DFT results

With HSE12, we obtain for Ti4RhAu3 [I4/mmm] a near-Fermi-level density of states (DOS, window half-width ≈ 0.2 eV) of 0.787 states/eV per atom.
With PET-MAD-S 1.6+D3(BJ) (machine-learned potential), we obtain for HfZrRh2As2 [R3m] an atomic volume of 18.4 A^3/atom.
With HSE, we obtain for ZrNbAs [P4/nmm] a near-Fermi-level density of states (DOS, window half-width ≈ 0.2 eV) of 0.469 states/eV per atom.
Calculations on Rh2CuGe [P4/mmm] with r²SCAN (remark: without LO-TO splitting) yield a maximum zone-center phonon frequency (no LO-TO splitting) of 264 cm⁻¹.
Calculations on TiLiB [Cmcm] with HSE yield a near-Fermi-level density of states (DOS, window half-width ≈ 0.2 eV) of 0.403 states/eV per atom.
With vdW-DF-C09, we obtain for InAl4P4As [R3m] a hole effective mass m_h* harmonically averaged over directions of 0.334 m₀.
Calculations on Ti6O [P-31m] with PET-OMat-S (machine-learned potential) yield an atomic volume of 15.4 A^3/atom. Measurements on it find a volume of 15.43 Å³/atom (diffraction).
Calculations on LiZrIrSn [F-43m] with HSE yield a calculated minimum direct energy gap of 2.653 eV and a hole effective mass m_h* harmonically averaged over directions of 0.597 m₀.